| crystal | space group | case | theory | remark | result | experiment |
|---|---|---|---|---|---|---|
| ZnBi2TiO6 | P4mm | - | LDA | doubtful: it includes the strain energy of another functional's geometry | enthalpy of formation -2.13 eV atom⁻¹ | - |
| chlorargyrite (AgCl) | - | -1.5% uniaxial strain along [001] | r2SCAN | - | V/N 21.2 A^3/atom | unstrained AgCl (Fm-3m): volume = 21.33 Å³/atom (diffraction) |
| Ga3AsSb2 | Imm2 | -2.4% uniaxial strain along [100] | PBE+D3 | doubtful: the pseudopotential, basis or grid may have caused an error; without LO-TO splitting | ω_max(Γ) 251 1/cm | - |
| ordered Mg0.5Zn0.5O | R-3m | - | MACE-MPA-0 (machine-learned potential) | - | V/N 9.9 A^3/atom | - |
| BaTiS3 | P4mm | - | HSE03 | - | theoretical E_g (direct) 0.822 eV | BaTiS3 (hexagonal room-temperature phase, P63cm): band gap = 0.3 eV (300 K, scanning tunnelling spectroscopy) |
| InTe | - | sheet | HSE06@PBE | - | theoretical E_g (direct) 2.033 eV | - |
| HfPd2 | I4/mmm | +2.4% biaxial strain in the (001) plane | PBE | without LO-TO splitting | ω_max(Γ) 186 1/cm | - |
| Sr2CeWS6 | P4/mmm | at 8 GPa | LDA (VWN) | doubtful | total magnetic moment per atom 0.00 μ_B/atom | - |
| Ti2CS2 | I4/mmm | at 8 GPa | LDA | - | V/N 14.3 A^3/atom | - |
| ordered ZnS0.5Se0.5 | P3m1 | +1% biaxial strain in the (0001) plane | LDA | - | lowest q = 0 optical phonon frequency ν_opt (minus sign if imaginary) 58.61 1/cm | - |
| ordered BiSbSe0.5S1.5Te | - | sheet | HSE06 | - | theoretical E_g (direct) 1.781 eV | - |
| Ge3N2O3 | Cmc21 | - | PBEsol | - | enthalpy of formation -0.89 eV atom⁻¹ | - |
| ordered Mg0.5Cd0.5Se0.75Te0.25 | P3m1 | - | r2SCAN | - | K_0 47 GPa | - |
| RuZrMo4N6 | P3m1 | +2% uniaxial strain along [1-100], other dimensions held | PBEsol | - | electronic density of states near the Fermi level (within about 0.4 eV) 0.559 states/eV per atom | - |
| Co2VAsO7 | Cm | - | PBE+U | - | V/N 12.4 A^3/atom | - |
| Cd2HgS3 | Imm2 | -2.25% biaxial strain in the (001) plane | Stillinger-Weber (force field) | - | E_strained − E_unstrained 8.786 meV atom⁻¹; average in-plane normal stress (+ tensile, − compressive) -2.571 GPa | - |
| TaNbCN | R3m | - | LAK | - | electronic density of states near the Fermi level (within about 0.2 eV) 0.275 states/eV per atom; mean Fermi velocity ⟨v_F⟩ 7.979 10⁵ m/s | - |
| HfSe2 | Fm-3m | - | r2SCAN | - | enthalpy of formation -1.11 eV atom⁻¹ | - |
| BaPb2Sn3O9 | P4/mmm | +4.5% uniaxial strain along [110], other dimensions held | PBEsol | - | average nearest-neighbor distance 2.231 Å; min. O–1NN distance 2.031 Å; longest O–neighbour distance in the first coordination sphere 2.093 Å | - |
| ordered W0.25Mo0.75S2 | Pmm2 | - | LDA | doubtful: it includes the strain energy of another functional's geometry | enthalpy of formation -1.08 eV atom⁻¹ | - |
| In3PAs2 | P3m1 | - | LDA | - | V/N 26.4 A^3/atom | - |
| ordered BaTi0.5Zr0.5O3 | P4/mmm | -2% uniaxial strain along [100] | PBEsol+U | doubtful | directionally averaged hole effective mass (harmonic mean) 1.282 mₑ | - |
| Sb6SSe2Te6 | - | sheet | r2SCAN | doubtful | EA 4.16 eV | - |
| Co4VZrSi4 | C2/m | on the lattice of Co4HfZrSi4 | PBEsol | - | average nearest-neighbor distance 2.338 Å; average V-site bond length (16 nearest neighbors) 2.933 Å | - |